Simulation summary

With DFT (PBEsol), we obtain for fct FePt (+1.5% biaxial strain in the (001) plane) a V/N of 14 Å^3/atom. Experimentally, unstrained FePt (P4/mmm) has a volume of 13.70 Å³/atom (diffraction).
Calculations on PbZrO$_{3}$ (Amm2, no. 38) (+1.6% biaxial strain in the (001) plane) with r2SCAN meta-GGA yield a V/N of 15 Å^3/atom. In the lab, unstrained PbZrO3 (Amm2) shows a volume of 14.36 Å³/atom (diffraction).
Calculations on Y$_{3}$Au$_{4}$ (R-3, no. 148) with r2SCAN meta-GGA yield a V/N of 22 Å^3/atom.
With r2SCAN+D3(BJ), we obtain for matlockite-type BaFCl a V/N of 23 Å^3/atom. Experiment gives it a volume of 23.56 Å³/atom (diffraction).
With r2SCAN meta-GGA, we obtain for Pt2Al3 (P-3m1) (at 8 GPa) a V/N of 15 Å^3/atom.
With DFT (PBE), we obtain for ordered PbS$_{0.25}$Se$_{0.5}$Te$_{0.25}$ (R3m, no. 160) (-1% biaxial strain in the (0001) plane) a V/N of 30 Å^3/atom.
With r2SCAN meta-GGA, we obtain for HfZrTiN3 (Imm2) a V/N of 11 Å^3/atom.
Calculations on Er2Cr15Al2 (R-3m) with DFT (PBE) yield a V/N of 14 Å^3/atom.